DFT results

LaSe2 (space group Pma2), S_Se defect (site 4 of 4), 1 in 16 / HSE06 / calculated largest spacing between adjacent energy levels near the Fermi level 0.790 eV / calculated energy separation between the highest filled and lowest empty states 0.790 eV; vs expt.: LaSe2 (P21/c): band gap 1.06 eV (film, optical transmission)
GeSi7 (space group C2/m) / PBEsol / calculated largest spacing between adjacent energy levels near the Fermi level 0.214 eV / calculated energy separation between the highest filled and lowest empty states 0.214 eV
Rb3IrO4 (space group I4/mmm) / HSEsol (remark: doubtful) / calculated largest spacing between adjacent energy levels near the Fermi level 1.484 eV
Ga3AlN3P (space group R3m), O_N defect, 1 in 12 / HISS (remark: doubtful) / calculated largest spacing between adjacent energy levels near the Fermi level 0.612 eV / M_tot per cell 1 Bohr magnetons
wurtzite GaAs (space group P63mc), Mo substituting for Ga, 1 in 18 / DD-r2SCANH / calculated largest spacing between adjacent energy levels near the Fermi level 0.589 eV / M_tot per cell 1 Bohr magnetons / largest single-site spin moment (m_max) 0.809 Bohr magnetons; vs expt.: undoped GaAs (F-43m): band gap 1.42 eV (300 K)
RbTe (space group P-62m), neutral Rb vacancy (site 1 of 2), 36-atom cell / r2SCAN (remark: doubtful: the moment doesn't fit the electron count, so bands are partly filled on this k-mesh) / calculated largest spacing between adjacent energy levels near the Fermi level 0.741 eV / calculated energy separation between the highest filled and lowest empty states 0.000 eV
LiTlSSe (space group I2_12_12_1), Zn_Li defect, 25% Zn / optB88-vdW / calculated largest spacing between adjacent energy levels near the Fermi level 0.730 eV / calculated energy separation between the highest filled and lowest empty states 0.000 eV
Zn2SiO4 (space group I-42d) / r2SCAN+D3(BJ) / calculated largest spacing between adjacent energy levels near the Fermi level 3.458 eV / calculated energy separation between the highest filled and lowest empty states 3.458 eV; vs expt.: Zn2SiO4 (willemite, R-3): band gap 5.4 eV
benitoite-type BaSi4O9, Ir_Si defect (4-fold site), 1 in 8 / LDA (remark: doubtful) / calculated largest spacing between adjacent energy levels near the Fermi level 0.910 eV
ordered Sc0.2In0.4Ga0.4N (space group Cm), neutral In_Ga defect (site 2 of 2), 30-atom cell / r2SCAN / calculated largest spacing between adjacent energy levels near the Fermi level 1.405 eV / calculated energy separation between the highest filled and lowest empty states 1.405 eV
Ca2Al2O5 (space group Ima2), S_O defect (site 3 of 3), 1 in 20 / r2SCAN / calculated largest spacing between adjacent energy levels near the Fermi level 4.401 eV / calculated energy separation between the highest filled and lowest empty states 4.401 eV
Ba2P7Br (space group P21/m), I substituting for Br, 1 in 4 / r2SCAN+rVV10 / calculated largest spacing between adjacent energy levels near the Fermi level 1.718 eV / calculated energy separation between the highest filled and lowest empty states 1.718 eV
stannite-type Cu2ZnSnS4, Si_Sn defect, 1 in 4 / HSE06 / calculated largest spacing between adjacent energy levels near the Fermi level 1.485 eV / calculated energy separation between the highest filled and lowest empty states 1.485 eV
In4Al3P5Sb2 (space group Cm) / M06-SX / calculated largest spacing between adjacent energy levels near the Fermi level 1.388 eV / calculated energy separation between the highest filled and lowest empty states 1.388 eV
Cs2Cu3HfF12 (space group R-3m) / HSE06 (remark: not the ground state; doubtful) / calculated largest spacing between adjacent energy levels near the Fermi level 4.246 eV
Y3TaO7 (space group P-1), N_O defect (site 1 of 7), 1 in 28 / HSE06 / calculated largest spacing between adjacent energy levels near the Fermi level 2.602 eV / calculated energy separation between the highest filled and lowest empty states 2.602 eV / M_tot per cell 1 Bohr magnetons / largest single-site spin moment (m_max) 0.705 Bohr magnetons
Ca3Sb2S4Te2 (space group R-3m) / HSE06+D3(BJ) / calculated largest spacing between adjacent energy levels near the Fermi level 1.392 eV / calculated energy separation between the highest filled and lowest empty states 1.392 eV
ordered GaTe0.125Se0.625S0.25 (space group P3m1), neutral S_Ga defect (site 7 of 8), 48-atom cell / HSE03 / calculated largest spacing between adjacent energy levels near the Fermi level 0.707 eV / calculated energy separation between the highest filled and lowest empty states 0.000 eV / M_tot per cell 1 Bohr magnetons / largest single-site spin moment (m_max) 0.231 Bohr magnetons
Ag2PbMnCl6 (space group R-3), neutral Cl_i defect, 30-atom cell / GAM / calculated largest spacing between adjacent energy levels near the Fermi level 1.660 eV / calculated energy separation between the highest filled and lowest empty states 0.184 eV
ZnIn2SnO6 (space group R3), neutral Zn-on-In antisite (site 1 of 2), 40-atom cell / mBEEF / calculated largest spacing between adjacent energy levels near the Fermi level 1.844 eV / calculated energy separation between the highest filled and lowest empty states 0.000 eV
CuC2N3 (space group Cmcm) / HSE06+D3(BJ) / calculated largest spacing between adjacent energy levels near the Fermi level 3.703 eV / calculated energy separation between the highest filled and lowest empty states 3.703 eV
cubic double perovskite Sr2AlTaO6 / HISS / calculated largest spacing between adjacent energy levels near the Fermi level 6.137 eV / calculated energy separation between the highest filled and lowest empty states 6.137 eV
Fr2TlRhF6 (space group Fm-3m), Pb substituting for Tl, 1 in 4 / PBEsol / calculated largest spacing between adjacent energy levels near the Fermi level 0.844 eV / calculated energy separation between the highest filled and lowest empty states 0.000 eV
ZnAlAsS (space group R3m) / r2SCAN / calculated largest spacing between adjacent energy levels near the Fermi level 1.818 eV / calculated energy separation between the highest filled and lowest empty states 1.818 eV